Simulation summary

crystal	symmetry	case	theory	remark	result	observed
CsGeO$_6$I	P312	-	r²SCAN	-	calculated smallest valence-to-conduction band gap at the same k-point 3.557 eV	-
MnIrPtAl	F-43m	-	MS0	-	E$_{form}$ -0.75 eV per atom	-
Na$_4$HClBr$_2$	P2/m	-	PBEsol	-	volume 22.4 A^3/atom	-
Ba$_3$As$_2$	P-3m1	-	PBEsol	without LO-TO splitting	top zone-centre optical mode 134 cm^-1	-
Pb$_4$HgSTe$_4$	R-3m	-	PET-OMat-S (machine-learned potential)	doubtful: the cell is unstable against strain in DFT	second-order elastic constant C$_{11}$ 32.06 GPa; second-order elastic constant C$_{12}$ 55.80 GPa; second-order elastic constant C$_{13}$ 30.40 GPa; second-order elastic constant C$_{33}$ 58.64 GPa; second-order elastic constant C$_{44}$ -42.67 GPa	-
Cu$_3$Co$_4$Ge$_2$	P-3m1	-	MACE-MPA-0 (machine-learned potential)	-	volume 11.7 A^3/atom	-
Mg$_3$N$_2$	P6$_3$/mmc	+1% biaxial strain in the (0001) plane	HSE06	-	calculated smallest valence-to-conduction band gap at the same k-point 2.495 eV	unstrained Mg3N2 (Ia-3): band gap 2.8 eV
NbAl2	P2/m	-	PET-MAD-S 1.6 (machine-learned potential)	-	volume 16.5 A^3/atom	-
TiSi$_3$C$_4$	P3m1	+1.6% uniaxial strain along [0001]	HSE06	-	calculated smallest valence-to-conduction band gap at the same k-point 2.084 eV	-
Sr$_2$FeO$_3$	Immm	-	LDA	-	E$_{form}$ -2.75 eV per atom	-
LaYV$_2$O$_8$	I-4	-1% biaxial strain in the (100) plane	PBEsol	-	strain energy 1.465 meV/atom; average in-plane stress (tensile positive) -1.898 GPa	-
La$_2$OTeS	Ima2	-	r²SCAN+D3(BJ)	doubtful: it includes the strain energy of another functional's geometry	ΔH$_{mix}$ relative to La$_2$OS$_2$ (Ibam) and La$_2$OTe$_2$ (Ibam) 60.77 meV/atom	-
HfV$_3$B$_8$	P6/mmm	-	r²SCAN+D3(BJ)	-	calculated energy band gap 0.00 eV	-
Y$_2$PtCuAl$_4$	Amm2	-	optB86b-vdW	-	average DOS within approximately ±0.2 eV of the Fermi level 0.283 states/eV per atom	-
CsGeSbCl$_6$	P312	on the lattice of CsGeSbBr6	r²SCAN	-	average nearest-neighbor distance 2.827 Å; ⟨d$_{NN}$⟩ (Cl site, 2-fold coordination) 2.720 Å	-
ZrScRh10	C2/m	-2.25% uniaxial strain along [100], other dimensions held	r²SCAN	-	average nearest-neighbor distance 2.668 Å; shortest bond length from Zr to its first coordination sphere 2.697 Å; longest Zr–neighbour distance in the first coordination sphere 2.800 Å	-
NaAgAl$_2$S$_4$	I-4	-2% biaxial strain in the (001) plane	r²SCAN	-	wavenumber of the lowest-lying optical phonon at the Brillouin zone centre (negative if imaginary) 58.26 cm^-1	-
ZrTi4VN6	R3	-	HSE06	-	calculated energy band gap 0.00 eV	-
CuGe$_2$As$_3$	Cc	-	PET-MAD-S 1.6 (machine-learned potential)	-	wavenumber of the lowest-lying optical phonon at the Brillouin zone centre (negative if imaginary) 55.47 cm^-1	-
CaLaNi	I4mm	-	PBEsol	-	bulk modulus B 35 GPa	-
Y$_2$PdCuAl$_4$	Amm2	-	HSE06	-	E$_{form}$ -0.73 eV per atom	-
BaTaN$_2$	R-3m	-	HISS	-	volume 14.2 A^3/atom	-
TaCu3Zn2	P4/mmm	-	r²SCAN	-	volume 13.2 A^3/atom	-
Cr$_4$Zn	I4/m	-	vdW-DF3-opt1	-	average DOS within approximately ±0.2 eV of the Fermi level 0.854 states/eV per atom	-